Calculated properties

Calculations on cubic CoCu8Ni3 (space group Pm-3m) ((110)-plane biaxial strain: -3.6%, cell clamped out of plane) with PBE yield a mean NN distance of 2.317 angstrom, a minimum distance from Co to its nearest neighbors of 2.322 angstrom and a longest Co–neighbour distance in the first coordination sphere of 2.340 angstrom.

With PBEsol+D3(BJ), we obtain for Ga3As2Sb (space group P3m1) (remark: doubtful: it includes the strain energy of another functional's geometry) an E_form of -0.2 eV atom⁻¹.

Calculations on tetragonal Ga6LaPd (space group P4/mmm) ((110)-plane biaxial strain: -1.2%) with PBE yield an a-axis lattice constant of 4.436 angstrom, a unit-cell edge length c of 7.901 angstrom, a density of 7.090 g/cm3, a mean NN distance of 2.645 angstrom, a minimum distance from Pd to its nearest neighbors of 2.595 angstrom and a longest Pd–neighbour distance in the first coordination sphere of 2.595 angstrom. As measured, unstrained Ga6LaPd (P4/mmm) has a = 4.376, c = 7.923 Å (single crystal, single-crystal X-ray diffraction).

With PBEsol, we obtain for rhombohedral InO3Y (space group R32) an elastic stiffness c33 of 193.5 GPa and an elastic stiffness c44 of 59.92 GPa.

With PBE+D3(BJ), we obtain for rhombohedral SbScSe2Te (space group R3m) a CBM effective mass of 0.56 m₀.

Calculations on RuNiSi2 (space group P21) (+1.6% biaxial strain in the (100) plane) with PET-OMat-S (machine-learned potential) yield an elastic strain energy of 6.508 meV atom⁻¹ and a half-trace of the in-plane stress tensor (compression negative) of 5.113 GPa.

Calculations on a 2D form of Se2W with HSE06@PBE yield a valence band maximum below the vacuum level of 5.3 eV.

Calculations on orthorhombic Nb2O6SrTa (space group Amm2) ((100)-plane biaxial strain: -1%) with r2SCAN yield a mean density of states in a window of roughly ±0.2 eV centred on EF of 0.272 states/eV per atom, an elastic strain energy of 3.782 meV atom⁻¹ and a half-trace of the in-plane stress tensor (compression negative) of -4.692 GPa.

With rVV10, we obtain for α-SnSe (space group Pnma) (remark: without LO-TO splitting) a highest optical phonon frequency at Γ of 173 cm-1.

Calculations on rhombohedral LiNbO6RbTa (space group R3) (constrained to the KLiTaNbO6 lattice) with PBEsol yield an elastic stiffness c33 of 218.0 GPa, an elastic stiffness c44 of 7.90 GPa and a Poisson's ratio νH in the Hill approximation of 0.326.

With PBEsol, we obtain for orthorhombic Hf2InKSe6 (space group Amm2) (at p = 6 GPa) a density of 6.787 g/cm3, a mean NN distance of 2.614 angstrom, a minimum distance from In to its nearest neighbors of 2.657 angstrom, a longest In–neighbour distance in the first coordination sphere of 2.738 angstrom and a relative change in volume ΔV/V0 of -14.04 %.

Calculations on CuFeCoAu (space group Pmm2) (-1.6% biaxial strain in the (001) plane) with PBE yield a mean density of states in a window of roughly ±0.2 eV centred on EF of 0.603 states/eV per atom, a Fermi-surface average of vF of 4.214 10⁵ m/s, a spin polarisation of the electronic states near the Fermi level of -45.65 %, a maximum spin magnetic moment on a single atom of 2.829 μ_B, an elastic strain energy of 0.528 meV atom⁻¹ and a half-trace of the in-plane stress tensor (compression negative) of -0.339 GPa.

Calculations on rhombohedral F3Mo (space group R-3c) with PBE yield a net magnetic moment μ of 0.0 μB per atom.

Calculations on beta-N4Si3 (space group P6_3/m) with r2SCAN yield a calculated lowest direct band-gap energy E_dir of 5.204 eV. As measured, N4Si3 (c (cubic), Fd-3m) has a band gap of 4.8 eV.

With PBE, we obtain for tetragonal Bi2O6Zn (space group P4_2/mnm) a mean atomic volume of 13 A^3/atom.

With WC, we obtain for orthorhombic HfNb3O8 (space group C222) a calculated energy gap of 0.0 eV.

Calculations on Ge4Si (space group Imma) (-2.25% biaxial strain in the (010) plane, other dimensions held) with PBEsol yield an elastic strain energy of 13.94 meV atom⁻¹ and a half-trace of the in-plane stress tensor (compression negative) of -4.621 GPa.

Calculations on tetragonal CCeMo2Si2 (space group P4/mmm) ((110)-plane biaxial strain: +1%) with PBEsol yield a strain along the (110) plane normal of -0.828 %.

With PBEsol, we obtain for HfTi2Mo3N6 (space group P3m1) (-0.8% biaxial strain in the (0001) plane) a mean density of states in a window of roughly ±0.4 eV centred on EF of 0.385 states/eV per atom, an elastic strain energy of 2.548 meV atom⁻¹ and a half-trace of the in-plane stress tensor (compression negative) of -4.988 GPa.

Calculations on trigonal Ge2O8SiZr (space group P3m1) with PBEsol (remark: doubtful) yield a hole effective mass (harmonic mean over directions) of 2.055 m₀.

Calculations on SnHfO4 (space group Cmmm) (on the lattice of SnGeO4) with MACE-MPA-0 (machine-learned potential) yield a frequency of the lowest Γ-point optical mode (negative values denote imaginary frequencies) of -129.3 cm-1.

Calculations on PdNiIn3 (space group P3m1) (+0.75% uniaxial strain along [11-20]) with PBE yield a mean atomic volume of 20 A^3/atom.

With PBEsol, we obtain for rhombohedral CHfNTi (space group R3m) a mean atomic volume of 11 A^3/atom.

Calculations on trigonal AsGa2P (space group P3m1) (at p = 3 GPa) with GFN1-xTB (tight binding) yield a mean atomic volume of 22 A^3/atom.

With PBEsol, we obtain for tetragonal Mo4N3 (space group I4/mmm) a density of 9.420 g/cm3, a mean NN distance of 2.107 angstrom, an a-axis lattice constant of 4.226 angstrom, a unit-cell edge length c of 8.406 angstrom and a mean distance between the Mo site and its first-shell neighbors of 2.123 angstrom.

With PBEsol, we obtain for orthorhombic Co3NiSi8 (space group Cmmm) (+1% [010] uniaxial strain) a calculated energy gap of 0.0 eV.

Calculations on cubic AlW3 (space group Pm-3n) with r2SCAN yield a mean atomic volume of 15 A^3/atom.

With PBEsol, we obtain for rhombohedral BaCdF4 (space group R-3m) a mean atomic volume of 16 A^3/atom.

With MACE-MPA-0 (machine-learned potential), we obtain for monoclinic Cr3Se4 (-1% [010] uniaxial strain) an elastic strain energy of 0.577 meV atom⁻¹ and a stress along the uniaxial loading direction (positive for tension) of -0.921 GPa.

With PBE, we obtain for tetragonal Cd2S3Zn (space group I-4m2) an a-axis lattice constant of 4.052 angstrom, a unit-cell edge length c of 17.43 angstrom, a density of 4.485 g/cm3, a mean NN distance of 2.468 angstrom, a minimum distance from Cd to its nearest neighbors of 2.546 angstrom and a longest Cd–neighbour distance in the first coordination sphere of 2.550 angstrom.

With r2SCAN, we obtain for CrSb (space group F-43m) (at 10 GPa) a net magnetic moment μ of 1.5 μB per atom.

Calculations on YTaN2F2 (space group P-4m2) with SevenNet-0 (machine-learned potential) yield a frequency of the lowest Γ-point optical mode (negative values denote imaginary frequencies) of -107.3 cm-1.